Computed values

FeCoPtNi [Pmmm] by LAK → average DOS within approximately ±0.4 eV of the Fermi level 0.461 states/eV per atom, spin polarization P close to the Fermi level -48.92 %, highest spin moment of any atom 3.306 μ_B
monoclinic gallia by WC (remark: doubtful: it includes the strain energy of another functional's geometry) → heat of formation -1.87 eV per atom [measured: formation enthalpy = -1089.1 kJ/mol (β, monoclinic)]
Ir2 O8 Ti1 W1 [Immm], neutral Ir vacancy, periodic cell with 24 atoms by PBEsol → average DOS within approximately ±0.4 eV of the Fermi level 0.367 states/eV per atom
tetragonal lanthanum orthovanadate by HSE06 → calculated band gap 4.51 eV [measured: LaVO4 (monoclinic monazite, P21/c): band gap = 3.5 eV (powder)]
NaLi6Sc [R-3m], (10-10) surface, 5.8 Å film by PBEsol → work function 2.81 eV
stishovite (SiO2) [P42/mnm], (101) surface, 9.0 Å film by rVV10 → EA 3.46 eV [measured: SiO2 (phase not stated): electron affinity = 0.9 eV]
S1 Sn1 Te1 [P3m1], neutral Te-on-S antisite (site 1 of 2), pure-element reservoirs, 24-atom supercell by MACE-MPA-0 (machine-learned potential) (remark: doubtful: it includes the strain energy of another functional's geometry) → E_form 0.49 eV
CdI2-type cobalt(IV) oxide by rev-vdW-DF2 → mean atomic volume 9.5 Å^3/atom [measured: CoO2 (Cm): volume = 10.12 Å³/atom (diffraction)]
Al2 Ga1 N3(11-20) surface [P3m1], 9.4 Å thick layer by PBE → calculated smallest direct gap 2.285 eV [measured: Al2 Ga1 N3 (alloy, P63mc): band gap = 4.87 eV (film, optical transmittance and reflectance)]
chalcopyrite copper indium selenide by MACE-MPA-0 (machine-learned potential) → mean atomic volume 25.4 Å^3/atom [measured: volume = 24.29 Å³/atom (diffraction)]
zinc-blende cadmium(II) sulfide [F-43m] by PBE0@PBE → calculated band gap 2.81 eV [measured: band gap = 2.42 eV (sphalerite, 298 K)]
tantalum(V) oxide (Ta2O5) [Pmmn], (010) facet, 19.5 Å thick layer by HSE06@PBE → EA 3.97 eV [measured: Ta2O5 (phase not stated): electron affinity = 3.3 eV]
In2 N5 Sc2 Y1 [I4mm] by PBE → unit cell dimension a 3.310 Å, cell length c 23.42 Å, ρ_calc 6.195 g/cm^3, nearest-neighbor distance averaged over all atoms 2.275 Å, minimum interatomic distance 2.239 Å
elemental phosphorus (P), substitutional Sb in a sheet, 12.5% Sb-doped, at an in-plane biaxial strain of +0.8% by HSE06 → calculated largest spacing between adjacent energy levels near the Fermi level 1.494 eV, calculated energy separation between the highest filled and lowest empty states 1.494 eV
C3 N1 Ta2 V2 [Fmm2] by PBE → mean atomic volume 10.4 Å^3/atom
Al2InGaAs2Sb2 [Pmm2] by PBE+D3(BJ) (remark: doubtful: it includes the strain energy of another functional's geometry) → heat of formation -0.17 eV per atom